Calculations on Pd4NiCuSn2 in Pmmm with HISS yield a bulk elastic modulus of 158 GPa.
Calculations on OsO4 in I-42m with LDA+U yield an average volume per atom of 13.7 A^3/atom. As measured, OsO4 (C2) has a volume of 16.43 Å³/atom (diffraction).
Calculations on NiSbSn in R-3m with PET-OMAD-S (machine-learned potential) yield an average volume per atom of 20.6 A^3/atom.
Calculations on ScSnN2 in P4/mmm with DFT (r2SCAN) yield an E_form of -0.73 eV atom⁻¹.
With DFT (r2SCAN), we obtain for AlSb in Cmcm (remark: doubtful: it relaxed to a cell whose proportions differ from the given one's by over 8%) an average volume per atom of 25.0 A^3/atom. When AlSb (F-43m) is measured, the volume is 28.86 Å³/atom (diffraction).
With DFT (r2SCAN), we obtain for CdBr3 in C2 (remark: doubtful: it relaxed to a cell whose proportions differ from the given one's by over 8%) an elastic Debye temperature θD of 85.91 K.
With DFT (PBEsol), we obtain for Ga6N2P3As in P3m1 (+3% shear strain between [1-100] and [0001]) a strain energy of 2.229 meV atom⁻¹ and a τ of 1.352 GPa.
With DFT (r2SCAN), we obtain for Ag4Sn3Se8 in R-3m (-2.4% biaxial strain in the (11-20) plane) a cell parameter a of 7.865 Å, a unit-cell parameter c of 20.02 Å, a density ρ of 6.436 g cm⁻³, a ⟨dNN⟩ of 2.646 Å, a shortest Sn nearest-neighbour distance of 2.701 Å and a maximum distance from Sn to its first-shell neighbors of 2.758 Å.
Calculations on MgGa2Se4 in P-42m with DFT (LDA) yield an electron band mass of 0.14 mₑ.
Calculations on CO2 in P4_2/mnm with r²SCAN+rVV10 yield an average volume per atom of 13.0 A^3/atom. Experimentally, CO2 (Pa-3) has a volume of 14.82 Å³/atom (150 K, diffraction).
With TASK, we obtain for HgZn3Se3Te in P3m1 a harmonic mean of the directional hole effective masses of 0.295 mₑ.
Calculations on Hf6PtSn in R-3 with PET-MAD-S 1.6 (machine-learned potential) yield an average volume per atom of 20.4 A^3/atom.
Calculations on YAgGa in C2/m with HSE12s+SOC yield a DOS near EF (about ±0.2 eV) of 0.427 states/eV per atom.
With TASK, we obtain for PbTe in P6_3/mmc (ε_[0001] = -1%, uniaxial) a median optical transition energy of 3.384 eV.
Calculations on V3O in I-42m with PBEsol+DMFT yield a computed band gap Eg of 0.00 eV.
With DFT (PBEsol), we obtain for Pd3Al in Cmmm (remark: doubtful) an average Fermi velocity of 3.895 10⁵ m/s.